Calculated properties

formula	space group	method	remark	result	lab value
AgScSe2	P212121	HSE06	-	calculated least direct gap 1.67 eV	-
RbErBeO3	P6_3/mmc	HSE06	4f levels left out	calculated least direct gap 5.03 eV	-
SrTa2O6 (strontium metatantalate)	Aea2	PBE	-	calculated least direct gap 4.28 eV	SrTa2O6 (orthorhombic, Pnma): band gap 4.4 eV
CuScS2	R-3m	HSE06	-	calculated least direct gap 3.18 eV	CuScS2 (P3m1): smallest direct gap 2.3 eV (optical absorption)
K4HgO3	C2/m	HSE06	-	calculated least direct gap 2.42 eV	-
Mg2NCl (magnesium nitride chloride)	R-3m	HSE06	-	calculated least direct gap 3.67 eV; density 2.92 g/cm³	-
Cs2CdIBr3	I4mm	HSE06	-	calculated least direct gap 3.38 eV	-
RhBr2Cl	Fddd	HSE06	-	calculated least direct gap 2.95 eV	-
NiSeO4 (nickel selenate)	Cmcm	HSE06	-	calculated least direct gap 4.74 eV	-
SrMnF6	Fm-3m	r2SCAN+U	-	calculated least direct gap 4.15 eV	-
Sr2LuTaO6	C2/m	HSE06	-	calculated least direct gap 5.43 eV; density 7.54 g/cm³; energy above competing phases 6 meV/atom	-
Rb2NaTlTe4	P-6m2	HSE06	-	calculated least direct gap 1.32 eV	-
KMgH3 (potassium magnesium hydride)	Pm-3m	HSE06	-	calculated least direct gap 5.92 eV	-
RbTlF3	Fm-3m	HSE06	-	calculated least direct gap 3.59 eV	-
Pt2SeBr2	Immm	HSE06	-	calculated least direct gap 1.98 eV	-
CsAgCl2	Cmcm	HSE06	-	calculated least direct gap 4.17 eV	-
KAl(SO4)2 (potassium aluminum sulfate)	P-3	HSE06	-	calculated least direct gap 8.07 eV; density 2.68 g/cm³	KAl(SO4)2 (P321): density 2.75 g/cm³
Ca2AuSb	Fm-3m	HSE06	-	calculated least direct gap 0.36 eV	-
Sr2FeO3Cl	P4/nmm	r2SCAN	-	calculated least direct gap 2.07 eV	-
TlAuBr3	I4/mmm	HSEsol	-	calculated least direct gap 0.75 eV; calculated band gap with spin-orbit coupling 0.69 eV; density 6.79 g/cm³; energy above competing phases 39 meV/atom	-
CaIn2Te4	I-42m	r2SCAN	-	calculated least direct gap 1.20 eV	-
CuZnBS3	C222	r2SCAN	-	calculated least direct gap 1.91 eV	-
MgI2	Pbcn	HSE06	-	calculated least direct gap 3.15 eV	-
Tl2MgSiTe4	I-42m	HSEsol	-	calculated least direct gap 0.90 eV; calculated band gap with spin-orbit coupling 0.67 eV; density 6.63 g/cm³; energy above competing phases -17 meV/atom	-